compound; space group; case; functional; calculated E_gap [eV]; experimental value
In5GaS8; I-4; -; DFT-HSE06; 0.00; -
MgCoAl4O8; F-43m; -; DFT-r2SCAN; 2.28; -
CaCd2P2; P-3m1; -1% biaxial strain in the (0001) plane; PBE0@PBE; 2.36; unstrained CaCd2P2 (P-3m1): band gap 1.58 eV (powder, photoluminescence)
PdPt3Fe4; C2/m, No. 12; -; HISS; 0.00; -
C13H10N4O5; C2, No. 5; (010) in-plane biaxial strain of +3%, no out-of-plane cell relaxation; rVV10; 1.73; -
C4N4O4Sn; P21/c; -; B3LYP; 5.86; -
LaBi2; Cmcm; -; DFT-PBEsol; 0.00; -
BiScO3; Cc, No. 9; P = 2.5 GPa; AM05; 2.64; -
NbTe2 (niobium ditelluride); P6_3/mmc, No. 194; ε_biax = +2% in the (0001) plane; vdW-DF2; 0.00; unstrained NbTe2 (phase not stated): band gap 0 eV (metallic, no gap)
Mn3Nb2V; I4/mmm, No. 139; cell parameters taken from TaNb2Mn3; DFT-PBEsol; 0.00; -
C6H10Cl4N4Sn; P-1, No. 2; P = 1 GPa; DD-r2SCANH; 3.64; -
MnNb2Se4; C2/m, No. 12; ferromagnetic (110) sheets with alternating magnetization; DFT-r2SCAN; 0.00; -
ordered BiOCl0.5Br0.5; -; ultrathin sheet; GLLB-SC; 4.54; -
LiCd2AlSe4; I-4; -; SCAN+rVV10; 2.09; -
BaMoO4 (barium molybdate); I4_1/a, No. 88; P = 16 GPa; TASK; 4.75; BaMoO4 (scheelite, I41/a) at ambient pressure: optical gap 4.5 eV (powder, ball-milled 5 h at 500 rpm, crystallite size 24 nm, UV-Vis absorption)
CaLaGdCu6; P-6m2; -; DFT-PBEsol; 0.00; -
C8H8BrNO2; P2_1, No. 4; +4.5% shear deformation between [100] and [010]; DD-r2SCANH; 4.84; -
ordered Ca0.5Sr0.5TiO3; I-42m, No. 121; P = 4 GPa; GW (G0W0 from PBEsol); 3.96; -
CuRuMoW; Pmm2, No. 25; -; LAK; 0.00; -
CeSi; Pnma; -; PBEsol+SOC; 0.00; band gap 0 eV (FeB type, a metal, no gap)
LiHSe (lithium hydrogen selenide); Cc, No. 9; -; DFT-HSE06; 3.82; -
ZnSn2Sb2; P3m1, No. 156; -; DFT-HSE06; 0.00; -
RhKGeS4; Imma, No. 74; cell parameters taken from AgRhGeS4; LC-ωPBE; 6.85; -
TaWNb2Si4Sb4; I4mm; -; DFT-HSE06; 0.00; -
gamma-silicon nitride; Fd-3m, No. 227; ε_biax = -1.5% in the (111) plane; DFT-r2SCAN; 3.99; unstrained Si3N4 (c (cubic), Fd-3m): band gap 4.8 eV
B2PAs; P3m1; +2.4% biaxial strain in the (0001) plane, other dimensions held; GFN1-xTB (tight binding); 2.29; -
C8H5ClN4; P-1, No. 2; -; DD-r2SCANH; 5.24; -
ScYCs2Se4; P-3m1, No. 164; (11-20) in-plane biaxial strain of +3.6%, no out-of-plane cell relaxation; DFT-HSE06; 2.48; -
MnZnNa2Cl6; R3, No. 146; -; DFT-HSE06; 4.18; -
N-niobia; -; -; DFT-HSE06; 3.20; Nb2O5 (phase not stated): band gap 3.4 eV (approximate)
CdClI; C2/m, No. 12; -; HSE06+D3(BJ); 3.53; -
GaIn5P3Sb3; P3m1, No. 156; -1.2% uniaxial strain parallel to [0001]; DFT-HSE06; 0.00; -